Computed values

Formula & Symmetry & Case & Method & Result & lab value \\
\hline
tetragonal Pt₃Al & P4/mbm, #127 & Lu at the Pt position (LuPt) (site 2 of 3), 1/24 substitution & r2SCAN meta-GGA & electronic density of states near the Fermi level (within about 0.4 eV) 0.419 states/eV per atom & - \\
β-TaNO & P21/c & P substituting for N, 12.5% P & DD-RSH-CAM & calculated maximum bandgap in the neighbourhood of the Fermi energy 2.388 eV; calculated E_LUMO − E_HOMO 2.388 eV & undoped TaNO (P21/c): band gap = 2.4 eV (powder, diffuse reflectance) \\